Computed values

Within B1WC, VNO (P2₁/c, monoclinic) is found to have a calculated smallest direct gap of 1.697 eV.
Within optB86b-vdW, Mg₂YNbO₆ (R3, rhombohedral) (on the lattice of Mg2ScNbO6) is found to have a calculated smallest direct gap of 3.812 eV.
Within HSE06, MgZn4O5 (I4/mmm) (+1.5% biaxial strain in the (100) plane, other dimensions held) is found to have a calculated smallest direct gap of 3.824 eV. When Zn0.8Mg0.2O (alloy, Fm-3m) is measured, the smallest direct gap is 4.73 eV (film, abstract says band gap).
Within r2SCAN, MgHg₂Zn₃S₆ (P3m1, trigonal) (at 1.5 GPa) is found to have a calculated smallest direct gap of 1.281 eV.
CsScSe2 (R3m) was studied in DSH, where its calculated smallest direct gap equals 3.299 eV.
Within DD-r2SCANH, KIrS₂ (P6₃/mmc, hexagonal) is found to have a calculated smallest direct gap of 2.297 eV.
YTaO₄ (yttrium orthotantalate) (C2/m, monoclinic) was studied in revPBE0, where its calculated smallest direct gap equals 6.848 eV. Measurements on YTaO4 (C2/c) find a band gap of 5.0 eV (transmittance).
Within HSE06, AgAu2TeSe3I (Cm) is found to have a calculated smallest direct gap of 1.490 eV.
Within HSE06, ordered In₀.₇₅Ga₀.₂₅P (P4̄m2, tetragonal) is found to have a calculated smallest direct gap of 1.559 eV. As measured, In0.75Ga0.25P (P63mc) has a band gap of 1.6 eV (nanostructure, 10 K, photoluminescence assigned to band-to-band emission).
Within HSE06, ordered Mg₀.₂₅Cd₀.₅Hg₀.₂₅Se (I4̄2m, tetragonal) (+2.4% biaxial strain in the (001) plane, other dimensions held) is found to have a calculated smallest direct gap of 1.379 eV, an energy relative to the unstrained cell of 10.23 meV/atom and a mean in-plane stress, positive in tension of 2.286 GPa.
KTlGeCl₅Br (Imm2, orthorhombic) (on the lattice of RbTlGeCl5Br) was studied in DD-RSH-CAM, where its calculated smallest direct gap equals 4.350 eV.
Within HSE06, NaLiAu2F8 (C2/m) is found to have a calculated smallest direct gap of 4.536 eV.
Within TPSSh, rutile germanium oxide (-1.5% biaxial strain in the (110) plane) is found to have a calculated smallest direct gap of 3.429 eV. When unstrained GeO2 (rutile, P42/mnm) is measured, the band gap is 4.68 eV.
Within HSE06, cubic perovskite potassium trifluorozincate (at 5 GPa) is found to have a calculated smallest direct gap of 8.364 eV.
Within LDA, double perovskite Ba₂MgTeO₆ is found to have a calculated smallest direct gap of 1.952 eV.
ordered SnS₀.₁₂₅Se₀.₃₇₅Te₀.₅ (R3̄m, rhombohedral) (on the lattice of Pb8SSe3Te4) was studied in HSE12s+SOC (remark: doubtful: the gap is so narrow that the bands may be crossed or inverted), where its calculated smallest direct gap equals 0.037 eV.